Computed values

Compound	Space group	System	Theory	Remark	Result
CuCrAs2Se6	C2	-	r²SCAN+rVV10	-	barrier height for layer gliding 1.65 meV/Å^2; sliding barrier ΔE_slide (larger value if there are two inequivalent gaps) 1.65 meV/Å^2
NbCuGa(302) surface	Amm2	-	r²SCAN	-	surface formation energy 2.14 J/m^2
ScWN3	R3c	-	r²SCAN	-	ΔE for the lowest-energy site swap of two unlike atoms 1.48 eV
α-GaGeTe	-	-	optB88-vdW	-	V/N 28.8 Å³/atom
La3AlTe6(021) surface	Cmc2_1	-	r²SCAN	-	surface formation energy 0.38 J/m^2
MoGa31Sb24As8	Cm	-	r²SCAN+rVV10	-	ρ_calc 5.57 g/cm3; energy above the lowest-energy combination of other phases 55 meV atom⁻¹; crystal binding energy relative to isolated atoms 3.20 eV per atom; DOS at E_F 0.00 per eV per atom
La3Ru8B6	Fmmm	(113) surface	GGA-PBEsol	-	surface formation energy 2.12 J/m^2
NiGe2	Cmce	-	r²SCAN	-	V/N 14.8 Å³/atom
CaLaFeMoO6	P2_1	-	r²SCAN+U	-	bulk modulus 177 GPa
Th2Mn12P7(10-10) surface	P-6	-	r²SCAN	on the Mn2P side of (10−10), with the saddle 0.35 eV below the gas	r²SCAN barrier height E_b for dissociative chemisorption of gaseous NH3 0.00 eV
Pd3S4	R-3m	-	r²SCAN+rVV10	-	formation enthalpy -0.22 eV per atom
Ca3AlTi2Si3O14F	P-1	-	G0W0@r²SCAN, before the exciton	-	theoretical QP gap E_g (G₀W₀, no e–h interaction) 5.62 eV
beta-BiFeO3	Pnma	-	r²SCAN+U+rVV10, without spin-orbit coupling, at 300 K	-	electron density-of-states effective mass 1.95 mₑ; m*_DOS,h 4.12 mₑ
Pr2Ni2Sn(001) surface	Immm	-	r²SCAN	on (001), next to Ni, Pr and Sn	dissociative chemisorption energy of N2 with fragments on neighbouring sites at the r²SCAN level -1.15 eV
Na3GdI2Br4	C2	-	an estimate of Ce³⁺'s light (r²SCAN+U ΔSCF and a learned potential's force constants, scaled to measurement)	-	estimated photon energy of 5d → 4f emission from trivalent cerium 3.31 eV
ErVO3	Pnma	-	r²SCAN	-	V/N 11.0 Å³/atom
Sc2NpO6	P321	-	r²SCAN	-	formation enthalpy -3.46 eV per atom
Mn3GaN(310) surface	Pm-3m	-	r²SCAN	-	vacuum work function 3.97 eV
Pb2WO5	C2/m	neutral O vacancy, oxygen chemical potential at its upper limit	r²SCAN+rVV10	-	defect formation energy 4.09 eV
TaCuGa2	P4/mmm	-	revTPSS	-	V/N 14.3 Å³/atom
Co(H2PO2)Cl·H2O	Pbca	-	r²SCAN+rVV10	-	total magnetic moment per atom 0.00 Bohr magnetons per atom
FePS	P2_1/c	-	r²SCAN	-	formation enthalpy -0.46 eV per atom
TcPdAl2	P4/mmm	-	r²SCAN	the magnetic order is undecided	total magnetic moment per atom 0.07 Bohr magnetons per atom
Ti2V2Ru	I4/mmm	-	OFR2	-	total magnetic moment per atom 0.00 Bohr magnetons per atom